First-principles data

With PBEsol, we obtain for zinc blende gallium(III) phosphide (#216) a cell volume per atom of 20.1 Å^3/atom. As measured, it has a volume of 20.24 Å³/atom (diffraction).
With PET-OMAD-S (machine-learned potential), we obtain for Hf$_{2}$O$_{8}$TiZr (#111) a cell volume per atom of 10.6 Å^3/atom.
With PET-OMat-S (machine-learned potential), we obtain for C$_{2}$Si$_{3}$Sn (#119) (external pressure of 20 GPa) a cell volume per atom of 13.1 Å^3/atom.
With PBE, we obtain for CaHfO$_{6}$SrZr (#216) a cell volume per atom of 14.2 Å^3/atom.
With rev-vdW-DF2, we obtain for B2 RuSi a cell volume per atom of 12.6 Å^3/atom.
With PBEsol, we obtain for NaCl-type zinc telluride a cell volume per atom of 22.7 Å^3/atom. When ZnTe (F-43m) is measured, the volume is 28.22 Å³/atom (diffraction).
With PET-OMAD-S (machine-learned potential), we obtain for ZrSi$_{2}$ (zirconium disilicide) (#70) (under biaxial strain of +3% in the (001) plane) a cell volume per atom of 17.0 Å^3/atom. As measured, unstrained ZrSi2 (Cmcm) has a volume of 16.71 Å³/atom (diffraction).
Calculations on NbSiC2 (P3m1) with PET-OMAD-S (machine-learned potential) yield a cell volume per atom of 12.2 Å^3/atom.
With PBEsol, we obtain for FeCo3 (Pm-3m) a cell volume per atom of 10.6 Å^3/atom.
Calculations on HfO$_{6}$SrTi$_{2}$ (#155) with PBE yield a cell volume per atom of 11.9 Å^3/atom.
Calculations on Li$_{8}$S$_{3}$Se (#221) with AM05 yield a cell volume per atom of 16.3 Å^3/atom.
With PBEsol, we obtain for Al$_{4}$AsP$_{3}$ (#215) (under biaxial strain of +1.5% in the (111) plane) a cell volume per atom of 21.6 Å^3/atom.
With r²SCAN, we obtain for PtSiTi (#216) (under biaxial strain of -2.4% in the (001) plane) a cell volume per atom of 16.5 Å^3/atom.
With PET-OMAD-S (machine-learned potential), we obtain for TlInBi2 (P4/mmm) a cell volume per atom of 29.1 Å^3/atom.
With r²SCAN, we obtain for In$_{2}$Te$_{5}$ (diindium pentatelluride) (#87) a cell volume per atom of 35.7 Å^3/atom. As measured, In2Te5 (C2/c) has a volume of 35.19 Å³/atom (diffraction).
With PET-OMat-S (machine-learned potential), we obtain for MoW (#38) (-1.5% uniaxial deformation along [010]) a cell volume per atom of 15.9 Å^3/atom.
With PBEsol, we obtain for WMoCu5Ir (Amm2, #38) a cell volume per atom of 12.9 Å^3/atom.
With rev-vdW-DF2, we obtain for FeTe (iron monotelluride) (#67) (under biaxial strain of -1.2% in the (001) plane) a cell volume per atom of 21.5 Å^3/atom. When unstrained FeTe (P63/mmc) is measured, the volume is 17.67 Å³/atom (diffraction).
Calculations on Pb$_{3}$Se$_{2}$SnTe$_{2}$ (#6) with r²SCAN yield a cell volume per atom of 32.6 Å^3/atom.
Calculations on Ca$_{2}$SeTe (#99) (50% unlike-species pairs, P4mm ordering) with PBE+D3(BJ) yield a cell volume per atom of 28.4 Å^3/atom.
Calculations on Fe$_{2}$Ni$_{9}$Pt (#123) with EAM (force field) yield a cell volume per atom of 11.2 Å^3/atom.
Calculations on Ca$_{3}$Na$_{2}$Te$_{4}$ (#215) with PET-OMAD-S (machine-learned potential) yield a cell volume per atom of 40.6 Å^3/atom.
Calculations on B$_{5}$Co$_{2}$IrW$_{2}$ (#44) with PBE yield a cell volume per atom of 10.1 Å^3/atom.
Calculations on FePd (iron palladium) (#166) with PET-OMat-S (machine-learned potential) yield a cell volume per atom of 13.9 Å^3/atom.